First-principles data

With PBE, we obtain for AsCl$_2$GeK (P-6m2, No. 187) (at 3 GPa) a volumetric change of -9.290 %.

With LDA, we obtain for a nanosheet of InS (in-plane uniaxial ε = -0.75%, ⊥ shortest lattice translation) (remark: doubtful) a hole effective mass (harmonic mean over directions) of 3.689 m0.

Calculations on LuO$_7$Si$_2$Y (C2, No. 5) (at 6 GPa) with PBEsol (remark: without LO-TO splitting) yield an ω$_{max}$(Γ) of 1094 cm⁻¹.

With PET-OMat-S (machine-learned potential), we obtain for Al$_2$EuSi$_2$ (P-3m1, No. 164) (uniaxially strained by +1.5% along [0001], zero transverse strain) a strain energy of 1.461 meV atom⁻¹ and a uniaxial stress σ (positive in tension) of 1.466 GPa.

Calculations on ZnAl (Fd-3m) with rev-vdW-DF2 (remark: doubtful) yield an electronic density of states near the Fermi level (within about 0.2 eV) of 0.345 states/eV per atom.

With PET-OMat-S (machine-learned potential), we obtain for ordered InSb$_{0.75}$As$_{0.25}$ (P-43m, No. 215) an atomic volume of 35 Å3/atom.

With PBEsol, we obtain for HfZrTi2O8 (P-4m2) (-2.4% biaxial strain in the (110) plane, other dimensions held) (remark: without LO-TO splitting) an ω$_{max}$(Γ) of 737 cm⁻¹.

Calculations on CoNi$_2$PtSi$_4$ (Pm, No. 6) (+1.2% biaxial strain parallel to (001)) with GFN1-xTB (tight binding) (remark: doubtful: it relaxed to a cell whose proportions differ from the given one's by over 8%) yield a strain energy of 2.226 meV atom⁻¹ and an average in-plane stress (tensile positive) of 2.111 GPa.

Experimentally, unstrained Pb0.5Sn0.5Te (alloy, cubic rocksalt, Fm-3m) has a highest zone-centre phonon of 29.04 cm⁻¹ (5 K, inelastic neutron scattering). With PET-MAD-S 1.6 (machine-learned potential), we obtain for PbSnTe$_2$ (P4/mmm, No. 123) (-0.75% [100] uniaxial strain) (remark: without LO-TO splitting) an ω$_{max}$(Γ) of 68 cm⁻¹.

Calculations on Br$_7$FTaY (P1, No. 1) with SevenNet-l3i5+D3(BJ) (machine-learned potential) yield a Hill shear modulus of 4.42 GPa, a Young's modulus (Voigt–Reuss–Hill average) of 11.83 GPa and a ν (Hill average) of 0.339.

Calculations on IrO$_6$V$_3$ (R3m, No. 160) (-1.5% biaxial strain parallel to (0001)) with PBE yield a strain perpendicular to the (0001) plane of 3.430 %.

Calculations on Sn3Ge4C (P3m1) (-2.25% biaxial strain in the (10-10) plane) with r2SCAN yield an electronic density of states near the Fermi level (within about 0.2 eV) of 0.096 states/eV per atom.